DFT results

[r2SCAN+rVV10] MgCr2Se4 (Fd-3m): K0 = 74 GPa
[G0W0 with the Bethe-Salpeter equation (from r2SCAN)] Y2Si3O3N4 (P21): lowest direct exciton energy (G0W0+BSE) = 5.21 eV, calculated electron–hole binding energy counted in the optical gap E_opt = 0.66 eV
[HSE06] pyrochlore Tb2Zr2O7 (remark: 4f moments left out): net magnetic moment μ = 0.00 μ_B/atom
[HSE06] orthorhombic praseodymium chromite (remark: 4f levels left out): calculated direct band gap = 4.45 eV [experiment: band gap 3.2 eV (powder, diffuse reflectance)]
[r2SCAN] LuNi4B (P6/mmm, no. 191): formation enthalpy = -0.48 eV per atom
[r2SCAN] HfMn(100) surface (Fd-3m, no. 227), slab: large: C adsorption energy (r2SCAN) = -0.52 eV
[r2SCAN] Ca5Zr3F22 (P21212, no. 18): net magnetic moment μ = 0.00 μ_B/atom
[r2SCAN+rVV10] Mn3GaC (Pm-3m, no. 221): theoretical density = 6.59 g/cc, formation energy ΔEcp relative to the most competing phases = 6 meV atom⁻¹, cohesive energy per atom = 4.40 eV per atom, DOS(EF) = 0.47 per eV per atom
[r2SCAN+U] Ni5GeO4(BO3)2 (Pmc21, no. 26) (remark: the magnetic order is undecided): largest local moment = 1.68 μB, μ0M = 0.14 T, min(E_non-FM) − EFM = -22 meV per magnetic atom
[r2SCAN] ScPd2Sb (Fm-3m, no. 225): formation enthalpy = -0.85 eV per atom
[r2SCAN+rVV10] Si2Se (Cmcm), orbitals: Se Si: calculated difference between the minimum direct gap and the fundamental band gap of the freestanding monolayer = 0.00 eV, monolayer ionization potential = 4.91 eV, work function difference ΔΦ between the two faces of a free-standing layer = 0.00 eV, calculated bandgap difference ΔEg (isolated layer minus bulk crystal) = 0.25 eV, 2D magnetization M2D of a freestanding layer = 0 μB per nm²
[r2SCAN] La3RuTl (Pnma): formation enthalpy = -0.41 eV per atom